DFT results

| compound | space group | system | functional | result | measured |
|---|---|---|---|---|---|
| hexagonal Zr18Mo8NiSi | P-6m2, No. 187 | - | r2SCAN meta-GGA | density 7.25 g/cm³; energy above competing phases 24 meV/atom; cohesive energy 5.76 eV/atom; states at Fermi level 0.79 per eV per atom | - |
| rhombohedral Sb2Po2S | R-3m, No. 166 | - | r2SCAN+rVV10 | computed band gap 0.00 eV | - |
| monoclinic BaLaFeMoO6 | P2_1/m, No. 11 | - | r2SCAN+U | bulk modulus 168 GPa | - |
| Na4Li8Sn3Te2S10 | C2 | - | HSEsol | computed band gap 1.68 eV | - |
| tetragonal SrLa5Ni2N6 | P4mm, No. 99 | - | r2SCAN meta-GGA | bulk modulus 116 GPa | - |
| tetragonal Al2GeS | I-42d, No. 122 | - | AFQMC on cohesion (with the RPA's size correction) | cohesive energy by AFQMC 4.08 eV per atom; share of the cohesive energy that comes from correlation 38 % | - |
| hexagonal SrLaMn3Pd9Sb3P4 | P-6, No. 174 | - | r2SCAN meta-GGA | energy of formation -0.71 eV/atom | - |
| Y4MgIrSi2 | I4/mcm | - | r2SCAN meta-GGA | volume 23.1 Å³/atom | - |
| TiMo2Mn2Ru4Zn2Sb | I4/mmm | - | r2SCAN meta-GGA | lead of parallel spins over the best other order -6 meV per magnetic atom | - |
| monoclinic Li36Ni9Ge2O31 | C2, No. 5 | - | r2SCAN+U | volume 9.0 Å³/atom | - |
| monoclinic ZrMoO4 | P2_1/c, No. 14 | - | r2SCAN meta-GGA | energy of formation -2.90 eV/atom | - |
| orthorhombic barium rhodate | Pnma, No. 62 | - | r2SCAN meta-GGA | volume 14.8 Å³/atom | BaRhO3 (P63/mmc): volume = 13.78 Å³/atom (diffraction) |
| monoclinic SrScRhS4 | P2_1/m, No. 11 | - | r2SCAN meta-GGA | density 3.86 g/cm³; energy above competing phases 64 meV/atom; cohesive energy 4.97 eV/atom | - |
| rhombohedral W2Au3P5 | R-3m, No. 166 | - | r2SCAN+rVV10 | net moment 0.00 μB/atom | - |
| hexagonal HfNbMn3Fe | P6_3mc, No. 186 | (11-20) face | r2SCAN meta-GGA | surface energy 2.27 J/m2 | - |
| triclinic FePb2Sb | P-1, No. 2 | - | r2SCAN+rVV10 | energy of formation 0.03 eV/atom | - |